DFT results

Formula & Space group & System & Theory & Average volume per atom [Å³ per atom] & measured \\
\hline
SnSi₅ & P2/m, No. 10 & - & PBE & 22.6 & - \\
Na₃Cl₂Br & P6̄m2, No. 187 & - & PW91 & 24.5 & - \\
B2 MgAg & - & - & LDA & 17.0 & volume = 18.16 Å³/atom (diffraction) \\
AgIn₂ & Fm3̄m, No. 225 & - & r²SCAN & 24.2 & AgIn2 (I4/mcm): volume = 22.17 Å³/atom (diffraction) \\
Cr₃O & P3̄1c, No. 163 & -1.2% uniaxial strain along [0001] & CHGNet 0.3.0 (machine-learned potential) & 10.0 & - \\
GaB₃P₄ & P4̄3m, No. 215 & - & PBE+D3(BJ) & 13.6 & - \\
Ge3Si & C2/m & -0.8% biaxial strain in the (100) plane & Tersoff (force field) & 21.7 & - \\
B2 CoFe & Pm3̄m, No. 221 & at 6 GPa & MACE-MPA-0 (machine-learned potential) & 11.3 & CoFe (Pm-3m) at ambient pressure: volume = 11.66 Å³/atom (diffraction) \\
ordered ZnS₀.₂₅Se₀.₅Te₀.₂₅ & P3m1, No. 156 & +1.6% biaxial strain in the (0001) plane & PET-OMat-S (machine-learned potential) & 24.8 & - \\
CdHgSeTe & P3m1 & - & PBE & 33.3 & - \\
Cu & - & +0.8% uniaxial strain along [110] & PET-OMat-S (machine-learned potential) & 11.8 & unstrained Cu (Fm-3m): volume = 11.60 Å³/atom (diffraction) \\
Sr₂SnTiO₆ & Fm3̄m, No. 225 & +2.4% uniaxial strain along [110] & rigid-ion Morse (force field) & 12.9 & - \\